DFT results

MoN (molybdenum mononitride) in P63/mmc, #194 (+1.6% strain applied along the [0001] axis) was studied in DFT (r2SCAN), where its average volume per atom equals 10.1 A^3/atom. As measured, unstrained MoN (P63mc) has a volume of 10.01 Å³/atom (diffraction). Within TPSS, a 2D sheet of TiHf2S6 (isotropic in-plane strain of +1.5%) is found to have a VBM depth below vacuum of 6.32 eV. Within SevenNet-l3i5 (machine-learned potential), AlInCu2Se4 in P-3m1, #164 is found to have an average volume per atom of 24.8 A^3/atom. Within EAM (force field), Al5CuNi in R3m, #160 is found to have a Hill shear modulus of 31.25 GPa, a polycrystalline Young's modulus (Hill) of 83.05 GPa, a c11 of 144.9 GPa, a c12 of 69.97 GPa, a c13 of 55.63 GPa and a c33 of 96.85 GPa. Within DFT (PBEsol), NiCo2Mn3Si6 in Cmmm, #65 is found to have a density of states within about 0.4 eV of the Fermi energy of 0.663 states/eV per atom, a spin polarisation near the Fermi level of 25.98 % and a largest atomic spin magnetic moment of 1.230 Bohr magnetons. Within HSE06@PBE, ordered Zr0.5Hf0.5O2 in I-4m2, #119 (biaxial ε∥ = +1.5%, (001) plane) is found to have a calculated smallest valence-to-conduction band gap at the same k-point of 6.153 eV. Within DFT (PBE), a 2D sheet of MoTe2 (molybdenum ditelluride) (uniaxial strain εyy = +1%, y in-plane and ⊥ shortest lattice vector) is found to have a unit cell dimension a of 3.468 angstrom, a b lattice parameter of 6.424 angstrom, a mean nearest-neighbour distance of 2.755 angstrom, a vertical height h between the lowest and highest atoms of 4.151 angstrom, a shortest center-to-vertex distance in the Mo coordination polyhedron of 2.714 angstrom and a distance from Mo to its farthest first-shell neighbor of 2.902 angstrom. Within DFT (PBE), Pb8S2Se3Te3 in Pmm2, #25 (+1% strain applied along the [001] axis) is found to have a distance from Te to its farthest first-shell neighbor of 3.561 angstrom and a mean ε_trans of -0.133 %. Within rigid-ion Morse (force field), FeCrO3 in R-3, #148 (+1.2% strain applied along the [0001] axis) is found to have an E_strain of 1.108 meV atom⁻¹ and a σ (uniaxial, tension positive) of 3.094 GPa. In4N3F3 in C2, #5 was studied in PET-MAD-S 1.6 (machine-learned potential), where its bulk modulus B equals 130 GPa. Within PBE+D3(BJ), VSe2 (vanadium diselenide) in P-3m1, #164 (+6.75% shear, axes [11-20] and [1-100]) (remark: doubtful) is found to have an E_strain of 14.79 meV atom⁻¹. NbInSr2S6 in Pmm2, #25 was studied in PET-OMat-S (machine-learned potential) (remark: without LO-TO splitting), where its highest-frequency Γ mode without LO–TO splitting equals 418 cm-1. Within DFT (LDA), TiSiO4 (titanium orthosilicate) in P-6m2, #187 (+2% strain applied along the [1-100] axis) (remark: doubtful) is found to have an electron band mass of 6.37 mₑ. Within DFT (PBE), GaInSc2N4 in I4/mmm, #139 (biaxial ε∥ = +1.5%, (001) plane) is found to have a unit cell dimension a of 4.586 angstrom, a unit cell dimension c of 8.914 angstrom, a calculated density of 5.856 g/cm3, a mean nearest-neighbour distance of 2.188 angstrom, a shortest center-to-vertex distance in the N coordination polyhedron of 2.099 angstrom and a distance from N to its farthest first-shell neighbor of 2.358 angstrom. Within DFT (PBE), Sn4Cd2S3Se3 in P2/m, #10 (remark: doubtful: so small a gap may close between the k-points) is found to have a calculated bandgap energy of 0.05 eV. InBNAs in P3m1, #156 was studied in DFT (PBEsol), where its E_f equals -0.10 eV per atom.